Simulation summary

* InTaO4 (Cmmm), +2% uniaxial strain along [100]: DFT-r2SCAN (remark: without LO-TO splitting) highest optical phonon frequency at Γ 787 cm-1; vs measured: unstrained InTaO4 (P2/c): highest zone-centre phonon 829 cm⁻¹ (powder, Raman scattering)
* AgBaLaS3 (Cmcm, no. 63), -1.5% uniaxial strain along [001]: DFT-HSE06 volume per atom 26.2 Å³/atom